Computed values

| Formula | Symmetry | System | Method | Remark | Result | measured |
|---|---|---|---|---|---|---|
| InGaS₂ | I4/mcm | starting from the P4/ncc structure | LDA | doubtful: it includes the strain energy of another functional's geometry | enthalpy of formation -0.69 eV per atom | - |
| GeGa₂Te₄ | I-4m2 | - | SevenNet-0 (machine-learned potential) | - | volume 28.8 Å^3/atom | - |
| EuGeN₂ | P3m1 | fixed EuSiN₂ cell | PBEsol | - | average Fermi velocity 1.376 10⁵ m/s; maximum site-projected spin moment 6.489 Bohr magnetons | - |
| La₂CoNi₇Zn₂ | P-6m2 | (0001)-plane biaxial strain: +1% | r2SCAN | - | density of states within about 0.4 eV of the Fermi energy 0.778 states/eV per atom; near-E_F spin polarization -40.49 %; maximum site-projected spin moment 1.554 Bohr magnetons | - |
| Mn₆AgZnN₂ | P4/mmm | +0.8% uniaxial deformation along [100] | MACE-MPA-0 (machine-learned potential) | - | strain energy E_s 0.383 meV atom⁻¹; uniaxial stress (+ tensile, − compressive) 1.292 GPa | - |
| fcc elemental magnesium | - | - | LDA | - | bulk modulus K 42 GPa | Mg (P63/mmc): bulk modulus = 35.6 GPa (isothermal) |
| Hf₂Si₂SO₇ | Cm | - | HSE06@PBE | - | calculated electronic band gap 4.93 eV | - |
| InGa₅N₆ | P31m | +2% biaxial strain in (10-10), no Poisson relaxation | GFN1-xTB (tight binding) | - | strain energy E_s 7.497 meV atom⁻¹; mean in-plane stress σ_∥ (positive = tensile) 4.210 GPa | - |
| InAlAsN | Pmm2 | -1.5% biaxial strain in the (001) plane | PET-OMAD-S (machine-learned potential) | doubtful: it relaxed to a cell whose proportions differ from the given one's by over 8% | strain energy E_s 2.888 meV atom⁻¹; mean in-plane stress σ_∥ (positive = tensile) -1.670 GPa | - |
| Ti2Si3C5 | R3m | +2.4% biaxial strain in the (0001) plane | PET-OMat-S (machine-learned potential) | - | volume 12.0 Å^3/atom | - |
| NiAs-type chromium monoarsenide | P6₃/mmc | - | r2SCAN | - | net magnetic moment μ 1.38 μB per atom | CrAs (zincblende, F-43m): saturation moment per atom = 1.5 μB (film, 300 K, epitaxial on GaAs(001), field in plane, SQUID magnetometry) |
| SnSi₁₁ | P-4m2 | - | PET-OMat-S (machine-learned potential) | - | VRH shear modulus G 53.69 GPa; E_VRH 131.8 GPa; elastic constant C11 160.9 GPa; elastic constant C12 28.29 GPa; elastic constant C13 52.21 GPa; elastic constant C33 137.3 GPa | - |
| Al₂PCl | P-6m2 | fixed Ga₂PCl cell | LDA | - | calculated electronic band gap 0.67 eV | - |
| CsCl-type caesium bromide | - | (110)-plane biaxial strain: +1.2% | GW (G0W0 from PBE) | - | calculated electronic band gap 6.84 eV | unstrained CsBr (Pm-3m): band gap = 7.18 eV |
| ZrMoN₂ | P-3m1 | external pressure of 5 GPa | MACE-MPA-0 (machine-learned potential) | - | volume 11.2 Å^3/atom | - |
| WSTe | P-6m2 | +2% uniaxial deformation along [1-100] | PBE+D3(BJ) | - | volume 20.7 Å^3/atom | - |
| HfMoN2 | P3m1 | -1.6% biaxial strain in the (0001) plane | PBEsol | - | density of states within about 0.4 eV of the Fermi energy 0.339 states/eV per atom; strain energy E_s 10.44 meV atom⁻¹; mean in-plane stress σ_∥ (positive = tensile) -9.892 GPa | - |
| Sc₅NiSb₃ | P6₃/mcm | - | MACE-MPA-0 (machine-learned potential) | - | elastic constant C44 33.10 GPa; Poisson's ratio (Voigt–Reuss–Hill average) 0.269; polycrystalline longitudinal elastic wave velocity v_l 4.604 km s⁻¹; aggregate shear-wave velocity V_S 2.588 km s⁻¹; θ_D^el 309.5 K | - |
| β-MoSi2 | P6222 | - | BLYP | - | volume 14.3 Å^3/atom | MoSi2 (I4/mmm): volume = 13.42 Å³/atom (diffraction) |
| Sc3Ga2N5 | I4/mmm | - | HSE06+D3(BJ)-ATM | - | calculated min. direct gap 1.312 eV | - |
| Ta₂Mo₂GeSi₇ | P4mm | - | rev-vdW-DF2 | - | density of states within about 0.4 eV of the Fermi energy 0.249 states/eV per atom | - |
| zinc-blende manganese mononitride | - | (110)-plane biaxial strain: -2% | r2SCAN | - | volume 9.3 Å^3/atom | - |
| chalcopyrite copper indium disulfide | - | - | PET-MAD-S 1.6 (machine-learned potential) | - | volume 21.2 Å^3/atom | volume = 21.04 Å³/atom (diffraction) |
| tricobalt boride | P-3m1 | - | PBE | - | volumetric mass density 8.145 g/cm³; average nearest-neighbor distance 2.128 Å; length of lattice vector a 2.562 Å; c lattice constant 6.730 Å; average distance from the B site to its 12 nearest neighbors 2.283 Å | Co3B (Pnma): density = 8.131 g/cm³ (X-ray) |
| barium monogermanide | Cmcm | - | AM05 | - | volume 32.3 Å^3/atom | volume = 32.45 Å³/atom (diffraction) |
| KInP₂S₇ | C2 | - | r2SCAN | doubtful | orientationally averaged effective hole mass (harmonic average) 1.243 m0 | - |
| CaCd₂P₂ | P-3m1 | (0001)-plane biaxial strain: -1% | PBEsol | - | length of lattice vector a 4.210 Å; c lattice constant 6.979 Å; volumetric mass density 5.067 g/cm³; average nearest-neighbor distance 2.655 Å; minimum distance from Ca to its nearest neighbors 2.944 Å; maximum first-shell bond length around calcium 2.944 Å | unstrained CaCd2P2 (CaAl2Si2 type, P-3m1): a = 4.277, c = 7.031 Å (X-ray diffraction), density = 4.87 g/cm³ (X-ray density, X-ray diffraction) |
| NbRuSb half-Heusler | - | - | r2SCAN | without LO-TO splitting | top zone-centre optical mode 230 1/cm | - |
| ε-tantalum(III) nitride | P-62m | - | PET-OMat-S (machine-learned potential) | - | bulk modulus K 308 GPa | bulk modulus = 288 GPa (powder, synchrotron X-ray diffraction in a diamond anvil cell) |
| ZnGa₆SiN₈ | Pm | external pressure of 3 GPa | PET-OMat-S (machine-learned potential) | - | volume 11.3 Å^3/atom | - |
| GeSi3O8 | Immm | - | PBEsol | - | length of lattice vector a 5.490 Å; unit cell dimension b 6.013 Å; c lattice constant 6.057 Å; volumetric mass density 4.731 g/cm³; average nearest-neighbor distance 1.787 Å | - |
| hafnium zirconate | Pc | (001)-plane biaxial strain: -1% | PBEsol | - | length of lattice vector a 4.997 Å; unit cell dimension b 4.976 Å; c lattice constant 5.268 Å; volumetric mass density 8.460 g/cm³; average nearest-neighbor distance 2.052 Å; minimum distance from O to its nearest neighbors 2.020 Å | - |